HISS predicts that a (100) slab of In2Ga3As2Sb3 [Imm2, orthorhombic] (4.3 Å thick) has a calculated energy band gap of 1.37 eV.

optB88-vdW predicts that the (110) surface of Sc5Ir4In [P4/mmm] (6.6 Å film) has a calculated energy band gap of 0.00 eV.

DFT (PBEsol) predicts that a (100) slab of Ba2MgP2 [Cmc21, orthorhombic] (6.6 Å thick) (remark: doubtful: the gap is so narrow that the bands may be crossed or inverted) has a calculated energy band gap of 0.10 eV.

DFT (LDA) gives Co3Al4 [R-3m, rhombohedral] a calculated energy band gap of 0.00 eV.

HSE12 gives a (110) slab of LaY3In2 [Pmc21, orthorhombic] (14.0 Å thick) a calculated energy band gap of 0.00 eV.

hybrid DFT (HSE06) gives a (010) slab of Sr5AgO6 [C2/m, monoclinic] (10.5 Å thick) a calculated energy band gap of 0.00 eV.

PBEsol+DMFT predicts that RhCoP [P4/nmm, tetragonal] has a calculated energy band gap of 0.00 eV.

hybrid DFT (HSE06) predicts that Fe3Al2Si3 [P-1, triclinic] has a calculated energy band gap of 1.07 eV. Measurements on it find a band gap of 0.18 eV (polycrystal, Arrhenius plot of resistivity).

GW (G0W0@PBEsol) predicts that Zn5Te3Se2 [C2, monoclinic] has a calculated energy band gap of 2.25 eV.

optB88-vdW predicts that a (10-10) slab of ScPd2Ga [P63/mmc, hexagonal] (7.4 Å thick) has a calculated energy band gap of 0.00 eV.

HSEsol gives a (010) slab of VHf2NbC4 [C2/m, monoclinic] (6.3 Å thick) a calculated energy band gap of 0.00 eV.

DFT (PBEsol) predicts that a (100) slab of YMoO3 [Pnma, orthorhombic] (11.8 Å thick) (remark: not the ground state) has a calculated energy band gap of 0.00 eV.

hybrid DFT (HSE06) predicts that MgAl2Se2Te2 [C2, monoclinic] has a calculated energy band gap of 2.80 eV.

hybrid DFT (HSE06) gives the (11-20) surface of LiSnBr3 [R3c] (7.2 Å film) a calculated energy band gap of 3.78 eV.

hybrid DFT (HSE06) gives a (100) slab of AgCu2Al4 [I4mm, tetragonal] (6.9 Å thick) a calculated energy band gap of 0.00 eV.

hybrid DFT (HSE06) predicts that tetragonal barium yttrium tantalate has a calculated energy band gap of 5.11 eV. When Ba2YTaO6 (Fm-3m) is measured, the band gap is 4.6 eV (powder, diffuse reflectance).

DFT (r2SCAN) gives the (11-20) surface of AgCu2 [P-3m1] (6.7 Å film) a calculated energy band gap of 0.00 eV.

optPBE-vdW gives a (11-20) slab of GaPbIO6 [P312, trigonal] (10.3 Å thick) a calculated energy band gap of 2.20 eV.

hybrid DFT (HSE06) predicts that a slab cut parallel to the (001) plane of InSn2 (about 7 Å thick, with antimony in place of the outermost tin) has a calculated energy band gap of 0.00 eV.

rVV10 predicts that Mg2WPd9 [P4/mmm] has a calculated energy band gap of 0.00 eV.

hybrid DFT (HSE06) gives Cs4IrSO3 [Cm, monoclinic] a calculated energy band gap of 1.62 eV.

hybrid DFT (HSE06) predicts that the (010) surface of Pb4SnSe4Te [Cm] (4.3 Å film) has a calculated energy band gap of 1.84 eV. Experimentally, bulk Pb4SnSe4Te (alloy, Fm-3m) has a band gap of 0.14 eV (300 K, handbook value).

hybrid DFT (HSE06) gives Fe2Ir4Pt3 [C2/m, monoclinic] (remark: not the ground state) a calculated energy band gap of 0.00 eV.

DFT (PBEsol) predicts that Ba4Mg4As3PO2 [Amm2, orthorhombic] has a calculated energy band gap of 0.23 eV.

DFT (LDA) predicts that CoTi2Si2 [P4/mbm, tetragonal] has a calculated energy band gap of 0.00 eV.

HSE12s predicts that body-centered cubic elemental tantalum has a calculated energy band gap of 0.00 eV. In the lab, Ta (Im-3m) shows a band gap of 0 eV (a metal, no gap).

HSEsol predicts that Fr2HCl [R-3m, rhombohedral] has a calculated energy band gap of 3.53 eV.

DD-RSH-CAM gives RbMg4As3 [P4/mmm] a calculated energy band gap of 1.98 eV.

GW (G0W0@r2SCAN) gives Ca2AsI [R-3m, rhombohedral] a calculated energy band gap of 2.75 eV.

DFT (LDA) gives Cs2HgTe2 [Ibam] a calculated energy band gap of 1.29 eV.

MS0 predicts that the (11-20) surface of V2GaC [R-3m] (8.7 Å film) has a calculated energy band gap of 0.00 eV.

hybrid DFT (HSE06) predicts that the (100) surface of CaBiS2Br [C2/m] (13.2 Å film) has a calculated energy band gap of 2.07 eV.